Crystal & Space group & Case & experimental value & Functional & Remark & Result \\
\hline
scheelite-type TcAgO4 & I41/a, no. 88 & - & volume = 13.84 Å³/atom (100 K, diffraction) & DFT-PBEsol & - & cell volume per atom 13 Å³/atom \\
La2AsS & P4/mmm, no. 123 & - & - & SevenNet-0 (machine-learned potential) & - & enthalpy of formation -1.9 eV per atom \\
SnInCu10 & C2/m, no. 12 & biaxially strained by -0.8% in the (010) plane & - & DFT-HSE06 & - & calculated E_gap 0.0 eV \\
La3LuO6 & P3m1 & +2.4% uniaxial strain along [0001] & - & DFT-PBEsol & without LO-TO splitting & top zone-centre optical mode 534 cm^-1 \\
VNi2 & Cmcm & - & - & DFT-PBEsol & - & enthalpy of formation -0.2 eV per atom \\
Si4C3Ge & P-43m, no. 215 & biaxially strained by +1% in the (001) plane & - & DFT-PBEsol & - & cell volume per atom 13 Å³/atom \\
Pd & - & - & plasma energy = 6.5 eV (crystalline, Drude range up to 0.16 eV, damping 0.16 eV, optical) & DFT-r2SCAN & - & near-Fermi-level density of states (DOS, window half-width ≈ 0.4 eV) 1.749 states/eV per atom; intraband plasma frequency ω_p (isotropic average) 7.305 eV; ρ_0λ averaged over transport directions 4.471 10⁻¹⁶ Ω m² \\
Cu3AsTe4 & I-42m, no. 121 & - & - & PET-OMat-S (machine-learned potential) & without LO-TO splitting & top zone-centre optical mode 183 cm^-1 \\
Zn2Ir2La & I4/mmm, no. 139 & - & - & DFT-PBEsol & - & calculated E_gap 0.0 eV \\
YCuAl5 & P4/mmm & - & - & DFT (LDA) & doubtful: it includes the strain energy of another functional's geometry & enthalpy of formation -0.3 eV per atom \\
NbMg4PN6 & Cm, no. 8 & - & - & DFT-HSE06 & doubtful & electron effective mass m* 0.94 m0 \\
Ag2CaGe2 & I4/mmm, no. 139 & uniaxial strain ε = +2% along [110] & - & OFR2 & - & near-Fermi-level density of states (DOS, window half-width ≈ 0.2 eV) 0.290 states/eV per atom; ΔE vs. the undeformed cell 1.289 meV per atom; uniaxial stress (tension positive) 1.061 GPa \\